1. RuAuZn2 (P4/mmm): DFT-PBEsol (remark: without LO-TO splitting) maximum zone-center phonon frequency (no LO-TO splitting) 231 1/cm
2. wurtzite MgSe (P63mc), -0.75% uniaxial strain along [11-20]: DFT-PBEsol E$_{strained}$ − E$_{unstrained}$ 0.196 meV/atom, stress along the uniaxial loading direction (positive for tension) -0.309 GPa
3. trigonal InGa$_2$Al$_3$Sb$_6$ (P3m1), +2% biaxial strain in the (11-20) plane: hybrid DFT (HSE06) mean atomic volume 31.0 A^3/atom
4. tetragonal Rb$_2$SF$_4$Br$_2$ (I4/mmm): DFT-PBEsol c$_{33}$ 16.81 GPa, c$_{44}$ 3.32 GPa, polycrystalline Poisson's ratio ν (Hill average) 0.359, speed of sound (longitudinal, polycrystalline) 2.510 km/s, isotropic aggregate V$_S$ 1.177 km/s, Debye characteristic temperature from elastic data 135.9 K
5. gamma-TiAl (P4/mmm): DFT-PBEsol D$_{calc}$ 3.928 g/cm³, mean nearest-neighbour distance 2.751 angstrom, unit cell dimension a 3.318 angstrom, cell length c 2.875 angstrom, average distance from the Ti site to its 14 nearest neighbors 2.931 angstrom [experimental value: TiAl (tetragonal P4/mmm): a = 2.826, c = 4.074 Å (phase in multiphase Dy-doped Ti-Al alloy, XRD Rietveld refinement); TiAl (γ, tetragonal, P4/mmm): density = 3.84 g/cm³]
6. GaNbO4 (F-43m), +1.5% uniaxial strain along [110]: PET-OMat-S (machine-learned potential) mean atomic volume 26.0 A^3/atom [experimental value: unstrained GaNbO4 (C2): volume = 12.59 Å³/atom (diffraction)]
7. tetragonal ordered Ga$_{0.75}$Al$_{0.25}$As (P$\bar{4}$m2): PET-OMat-S (machine-learned potential) lattice thermal conductivity at 300 K, averaged over x, y and z 26.26 W/mK, κ$_L$ perpendicular to c at 300 K 28.55 W/mK, lattice thermal conductivity parallel to c (300 K) 21.68 W/mK, average κ$_L$ at 300 K (isotopically pure) 26.65 W/mK
8. ScCu3Al2O6 (P-3m1): rev-vdW-DF2 (remark: doubtful: it includes the strain energy of another functional's geometry) ΔH$_f$ -2.31 eV atom⁻¹
9. monoclinic SrIn$_2$I$_4$ (C2/m), at 4 GPa: hybrid DFT (HSE06) mean atomic volume 34.7 A^3/atom
10. rhombohedral ZrTeH$_2$ (R$\bar{3}$m): hybrid DFT (HSE06) calculated lowest direct bandgap 0.776 eV
11. tetragonal YZrBi (I4/mmm): hybrid DFT (HSE06) density of states N(E) averaged over approximately E$_F$ ± 0.2 eV 0.807 states/eV per atom, G$_{VRH}$ 42.12 GPa, polycrystalline Young's modulus (Hill) 107.2 GPa, c$_{11}$ 113.4 GPa, c$_{12}$ 71.57 GPa, c$_{13}$ 45.99 GPa
12. trigonal BaPbBO$_3$Br (P3): SevenNet-0 (machine-learned potential) mean atomic volume 23.9 A^3/atom
13. tetragonal VNi (P4/nmm): WC density of states N(E) averaged over approximately E$_F$ ± 0.4 eV 0.957 states/eV per atom
14. tetragonal ordered Sc$_{0.5}$In$_{0.25}$Ga$_{0.25}$N (P4mm): MGGAC calculated E$_g$ 1.01 eV
15. Nb2AgC (R-3m): DFT-PBEsol (remark: without LO-TO splitting) maximum zone-center phonon frequency (no LO-TO splitting) 668 1/cm
16. WMo3Se8 (P-6m2), +0.75% uniaxial strain along [11-20]: rVV10 E$_{strained}$ − E$_{unstrained}$ 0.559 meV/atom, stress along the uniaxial loading direction (positive for tension) 1.108 GPa